scandium cobalt carbide (ScCoC) (P4₂/mmc), alternating spin-up and spin-down (100) planes / PBEsol / density of states within about 0.4 eV of the Fermi level: 0.639 states/eV per atom / energy relative to the ferromagnetic start: 1.76 meV per Co atom
Y₄GeBiSe₂ (Imma), (001) in-plane biaxial strain of -1% / PBEsol / density of states within about 0.4 eV of the Fermi level: 0.287 states/eV per atom / energy relative to the unstrained cell: 3.180 meV/atom / mean in-plane stress, positive in tension: -1.990 GPa
Sr-Pt-Au-Ga compound Sr₂PtAuGa₁₂ (I4/mmm) / PBEsol / density of states within about 0.4 eV of the Fermi level: 0.281 states/eV per atom / shear modulus (Hill average): 27.95 GPa / Young's modulus (Hill average): 74.33 GPa / elastic constant C11: 100.7 GPa / elastic constant C12: 52.21 GPa / elastic constant C13: 59.10 GPa
Fe9Al8In4 (P1), +0.75% biaxial strain in the (100) plane / r2SCAN / density of states within about 0.4 eV of the Fermi level: 0.408 states/eV per atom / spin polarisation near the Fermi level: -38.69 % / largest spin moment on one atom: 2.619 μB / energy relative to the unstrained cell: 1.230 meV/atom / mean in-plane stress, positive in tension: 1.698 GPa
W₆Si₃C₂N (P2) / PBEsol / density of states within about 0.4 eV of the Fermi level: 0.467 states/eV per atom
Mo4Ru6CoNi (Cm) / r2SCAN / density of states within about 0.4 eV of the Fermi level: 0.988 states/eV per atom
Hf-Zr-Ga compound HfZrGa₂ (C2) / PBEsol / density of states within about 0.4 eV of the Fermi level: 0.598 states/eV per atom / energy relative to the I-4m2 order: 0.172 meV/atom
PtSbS (P213) / r2SCAN / density of states within about 0.4 eV of the Fermi level: 0.405 states/eV per atom
Pb4TiRuO8 (Cmmm) / r2SCAN-L / density of states within about 0.4 eV of the Fermi level: 0.226 states/eV per atom / spin polarisation near the Fermi level: -95.16 % / largest spin moment on one atom: 1.349 μB
MgRh4ZnGa2 (P4/mmm), P4/mmm order with 67% unlike pairs / r2SCAN / density of states within about 0.4 eV of the Fermi level: 0.299 states/eV per atom / energy relative to the P4/mmm order with 100% unlike pairs: 13.37 meV/atom
tantalum niobium silicide (TaNb₂Si₆) (C222) / MVS / density of states within about 0.4 eV of the Fermi level: 0.275 states/eV per atom
manganese palladium silicide (Mn₂Pd₅Si) (Pbam) / vdW-DF2 (remark: not the ground state) / density of states within about 0.4 eV of the Fermi level: 0.511 states/eV per atom / spin polarisation near the Fermi level: -29.39 % / largest spin moment on one atom: 3.937 μB
hafnium tantalum niobium sulfide (HfTaNb₂S₈) (C2/m), (100) in-plane biaxial strain of +1% / rVV10 / density of states within about 0.4 eV of the Fermi level: 0.412 states/eV per atom / energy relative to the unstrained cell: 2.281 meV/atom / mean in-plane stress, positive in tension: 1.701 GPa
ZrNb2ReS8 (P3m1), +2.25% shear strain between [1-100] and [11-20] / r2SCAN+D3(BJ) / density of states within about 0.4 eV of the Fermi level: 0.553 states/eV per atom / energy relative to the unstrained cell: 0.849 meV/atom / shear stress: 0.767 GPa
RePt3S8 (C2/m) / rVV10 / density of states within about 0.4 eV of the Fermi level: 0.349 states/eV per atom / spin polarisation near the Fermi level: 2.46 % / largest spin moment on one atom: 1.196 μB
Pd-Al compound Pd₅Al (Pmmn) / r2SCAN / density of states within about 0.4 eV of the Fermi level: 0.809 states/eV per atom / shear modulus (Hill average): 41.45 GPa / Young's modulus (Hill average): 115.6 GPa / Poisson's ratio (Hill average): 0.395 / longitudinal speed of sound in a polycrystal: 4.751 km/s / transverse speed of sound in a polycrystal: 1.980 km/s
V-Au compound VAu₄ (C2/m), applied [010]–[100] shear of +1.2% / r2SCAN / density of states within about 0.4 eV of the Fermi level: 0.450 states/eV per atom / energy relative to the unstrained cell: 0.485 meV/atom / shear stress: 0.760 GPa
U-Au compound UAu₂ (Cmmm), (001) in-plane biaxial strain of +3% / PBEsol / density of states within about 0.4 eV of the Fermi level: 1.555 states/eV per atom / mean in-plane stress, positive in tension: 7.984 GPa
Mo3Sb7 (Im-3m), -2% uniaxial strain along [001] / LDA / density of states within about 0.4 eV of the Fermi level: 0.816 states/eV per atom
Pt-Pd-Fe compound Pt₂PdFe₉ (P4/mmm), uniaxial strain ε = -1.5% along [001] / PBEsol / density of states within about 0.4 eV of the Fermi level: 1.181 states/eV per atom / spin polarisation near the Fermi level: -38.19 % / largest spin moment on one atom: 2.652 μB
Mn4Rh4Ir3RuSi4 (P-43m) / HISS / density of states within about 0.4 eV of the Fermi level: 0.107 states/eV per atom / spin polarisation near the Fermi level: 66.38 % / largest spin moment on one atom: 4.144 μB
Pt4Ni3PdAu4Ga4 (I4mm) / r2SCAN / density of states within about 0.4 eV of the Fermi level: 0.336 states/eV per atom
iron indium tin oxide (FeIn₂SnO₆) (R-3), without spin polarization / PBEsol+U / density of states within about 0.4 eV of the Fermi level: 0.426 states/eV per atom
Ir₂BC (P-6m2) / PBEsol / density of states within about 0.4 eV of the Fermi level: 0.442 states/eV per atom
zinc gadolinium oxide (ZnGd₃O) (R-3m), constrained to the MgGd₃O lattice / PBEsol (remark: doubtful) / density of states within about 0.4 eV of the Fermi level: 1.385 states/eV per atom
Cu-Pd-Au compound CuPdAu₇ (P-31m) / MS1 / density of states within about 0.4 eV of the Fermi level: 0.363 states/eV per atom
Ge₃Sn₈C (P3m1), (0001) in-plane biaxial strain of +3% / WC / density of states within about 0.4 eV of the Fermi level: 0.197 states/eV per atom
Sr₄Ir₄Ga₂SiGe (I4mm), uniaxial strain ε = -1.2% along [100] / PBEsol / density of states within about 0.4 eV of the Fermi level: 0.486 states/eV per atom / energy relative to the unstrained cell: 1.688 meV/atom / uniaxial stress, positive in tension: -1.918 GPa
Pb₆GeSi₅ (P3m1), constrained to the Sn₆GeSi₅ lattice / SOGGA / density of states within about 0.4 eV of the Fermi level: 0.260 states/eV per atom
niobium molybdenum tungsten selenide (Nb₂MoWSe₈) (Pm), (001) in-plane biaxial strain of +2% / HSE06+D3(BJ) (remark: doubtful: the cells may differ in a second way, such as a distortion that only some of them made, so their differences needn't come from the stated change) / density of states within about 0.4 eV of the Fermi level: 0.313 states/eV per atom
paramelaconite (Cu₄O₃), uniaxial strain ε = -1.5% along [100] / PBEsol / density of states within about 0.4 eV of the Fermi level: 0.443 states/eV per atom / spin polarisation near the Fermi level: 4.16 % / largest spin moment on one atom: 0.289 μB [experimental value: unstrained Cu4O3 (I41/amd): ordered moment 0.46 μB (single crystal, for Cu, single-crystal neutron diffraction)]
Sr₄Co₅Pd₃Sn₂Ge₆ (Fmm2) / r2SCAN / density of states within about 0.4 eV of the Fermi level: 0.536 states/eV per atom / spin polarisation near the Fermi level: -18.65 % / largest spin moment on one atom: 1.708 μB